Calculations on Co3IrGa12 (Amm2) with PBEsol yield a mean atomic volume of 16 A^3/atom.
Experiment gives InAs (F-43m) a volume of 27.79 Å³/atom (diffraction). With RPBE+D3, we obtain for zinc-blende InAs a mean atomic volume of 29 A^3/atom.